Ag2CuAsTe4 in I-4, under biaxial strain of +2% in the (110) plane
functional: PBEsol
average volume per atom: 29.3 Å³/atom

BeZn3Se3Te in R3m
functional: optB88-vdW
remark: doubtful: it includes the strain energy of another functional's geometry
formation energy: -0.61 eV atom⁻¹

ordered Ga0.5Al0.5N in Pmc2_1, under biaxial strain of -2% in the (001) plane
functional: r2SCAN
elastic strain energy: 13.54 meV/atom
average in-plane stress (σxx + σyy)/2 (tensile > 0): -10.05 GPa

Mg2CdZnS4 in R3m
functional: PBEsol
remark: without LO-TO splitting
highest-frequency Γ mode without LO–TO splitting: 369 cm⁻¹

LiZnSbO4 in I-4
functional: PBEsol
remark: doubtful
harmonic mean of the directional hole effective masses: 4.432 m_e

BaAgSn in P63/mmc
functional: PBEsol
remark: without LO-TO splitting
highest-frequency Γ mode without LO–TO splitting: 159 cm⁻¹

CaPdP in P63/mmc
functional: PET-OMat-S (machine-learned potential)
lowest q = 0 optical phonon frequency ν_opt (minus sign if imaginary): 66.56 cm⁻¹

TlNaCu2Se2 in P-3m1
functional: TASK
harmonic mean of the directional hole effective masses: 0.468 m_e

SrMgAgSn2 in I-4m2, uniaxial [001] strain of +1.5%
functional: HSE06
remark: without LO-TO splitting
highest-frequency Γ mode without LO–TO splitting: 229 cm⁻¹

M-YTaO4 in C2/c, +1% uniaxial strain along [100]
functional: PET-OMAD-S (machine-learned potential)
lowest q = 0 optical phonon frequency ν_opt (minus sign if imaginary): 110.9 cm⁻¹

B2 CoFe, under biaxial strain of -2.4% in the (110) plane
functional: MEAM (force field)
average volume per atom: 11.3 Å³/atom
experimental value: unstrained CoFe (Pm-3m): volume 11.66 Å³/atom (diffraction)

WPtCd in P4/nmm
functional: LDA (VWN)
calculated VBM–CBM gap: 0.00 eV